Computed values

| Crystal | Space group | System | Method | Remark | Result | experiment |
|---|---|---|---|---|---|---|
| wurtzite zinc sulphide | - | -1.5% [1-100] uniaxial strain | HSE06@PBE | - | computed band gap 3.18 eV | unstrained ZnS (2H, P63mc): band gap 3.91 eV (2 K, gap at Gamma) |
| PbSi4Ge5 | I-4m2 | (001) in-plane biaxial strain of +1% | r2SCAN | - | V/N 23.4 Å^3/atom | - |
| ordered Sc0.5Ga0.5N | P3m1 | - | HSE06 | - | computed band gap 3.47 eV | - |
| La2Mn3FeSi4 | P-4m2 | - | PBE | - | V/N 16.9 Å^3/atom | - |
| SiSSe | P3m1 | - | PBE+D3(BJ) | - | V/N 19.3 Å^3/atom | - |
| ScBN2 | P3m1 | - | PET-OMAD-S (machine-learned potential) | without LO-TO splitting | highest phonon wavenumber at q = 0 (without LO–TO splitting) 1044 1/cm | - |
| CsCaI2Br | Pmmm | (001) in-plane biaxial strain of -1% | HSE06@PBE | - | computed direct band gap 4.843 eV | - |
| HfSi2N4 | Imma | on the lattice of GeSi2N4 | r2SCAN | - | direction-averaged hole mass mh (harmonic mean) 0.622 mₑ | - |
| AcH2 | Fm-3m | -1.5% uniaxial strain along [111] | SevenNet-l3i5 (machine-learned potential) | - | V/N 17.1 Å^3/atom | - |
| LiZn | P4/mmm | - | LDA | - | V/N 13.1 Å^3/atom | LiZn (Fd-3m): volume 15.14 Å³/atom (diffraction) |
| CaAl2HfO6 | Imm2 | at 12 GPa | PBE | - | direction-averaged hole mass mh (harmonic mean) 1.157 mₑ | - |
| ordered Mg0.2Zn0.8Te | R3m | - | r2SCAN+D3(BJ) | - | CBM effective mass 0.13 mₑ | - |
| NaLi5As2 | P3m1 | - | PBEsol | - | elastic stiffness c33 62.24 GPa; elastic stiffness c44 18.88 GPa; isotropic Poisson ratio (VRH) 0.200; vL (polycrystal) 5.167 km s⁻¹; polycrystalline shear wave velocity 3.165 km s⁻¹; θD from the mean sound velocity 400.9 K | - |
| manganese(II) pyrophosphate | P21/c | - | PBE0 | not the ground state | maximum local spin moment 4.596 Bohr magnetons | - |
| WMo2VSe8 | Pmm2 | - | rev-vdW-DF2 | - | computed band gap 0.00 eV | - |
| ordered Sn0.5Si0.5O2 | P-421m | - | PET-OMAD-S (machine-learned potential) | - | V/N 9.9 Å^3/atom | - |
| TiCrC | P3m1 | - | optB88-vdW | - | heat of formation -0.39 eV atom⁻¹ | - |
| RuPd2NiSi8 | Cm | - | WC | - | density of states within about 0.4 eV of the Fermi energy 0.266 states/eV per atom | - |
| WSeTe | P63mc | (0001) in-plane biaxial strain of -1.5% | PBE+D3(BJ) | - | lowest optical-branch frequency at the BZ center (negative for an imaginary mode) 28.34 1/cm; average high-frequency dielectric constant 15.24 | - |
| boron nitride | P-6m2 | - | vdW-DF-cx | without LO-TO splitting | highest phonon wavenumber at q = 0 (without LO–TO splitting) 1392 1/cm | BN (hexagonal, AA' stacking, P63/mmc): highest zone-centre phonon 1367 cm⁻¹ (infrared spectroscopy) |
| PtPdSe4 | P21/c | - | HSE03 | - | computed band gap 0.64 eV | - |
| BaPdO2 | P4/mmm | - | SevenNet-l3i5 (machine-learned potential) | - | bulk modulus K 94 GPa | - |
| AgCu2Pb | F-43m | using the AgCu2Sn cell parameters | PBE | - | mean nearest-neighbor separation 2.773 Å; avg. NN distance at the Pb site (8 neighbors) 2.773 Å | - |
| HgZnSe2 | R3m | +2% biaxial strain in the (0001) plane | PET-OMat-S (machine-learned potential) | - | lowest optical-branch frequency at the BZ center (negative for an imaginary mode) 32.73 1/cm | - |